First-principles data

compound & symmetry & functional & remark & heat of formation [eV/atom] & expt. \\
\hline
Zr2MoC & P-6m2 & BEEF-vdW & - & -0.23 & - \\
MgNb2O6 & C2/m & WC & doubtful: it includes the strain energy of another functional's geometry & -2.77 & MgNb2O6 (Pbcn): formation enthalpy = -2576 kJ/mol (powder, DSC heat of reaction of MgO with Nb2O5) \\
Tl2Pb2S3 & C2/m & rVV10 & - & -0.55 & - \\
In2PTi6 & P-62m & DFT (LDA) & doubtful: it includes the strain energy of another functional's geometry & -0.51 & - \\
Pb2CdSnSe4 & R-3m & DFT (LDA) & doubtful: it includes the strain energy of another functional's geometry & -0.46 & - \\
CdF6MgRb2 & Fm-3m & DFT (r2SCAN) & - & -3.14 & - \\
BiBrCdS2 & C2/m & rMS-RPBEl & - & -0.46 & - \\
F2KNa & R-3m & RPA@r2SCAN & - & -2.91 & - \\
InLu2S & R-3m & optB88-vdW & doubtful: it includes the strain energy of another functional's geometry & -1.22 & - \\
HfSi2Ta2Zr & I4mm & PET-OMAD-S (machine-learned potential) & - & -0.74 & - \\
N6Zn & C2 & optB88-vdW & - & 0.23 & N6Zn (phase not stated): formation enthalpy = 52 kcal/mol (298.15 K) \\
InAl3AsSb3 & Amm2 & PET-MAD-S 1.6 (machine-learned potential) & - & -0.30 & - \\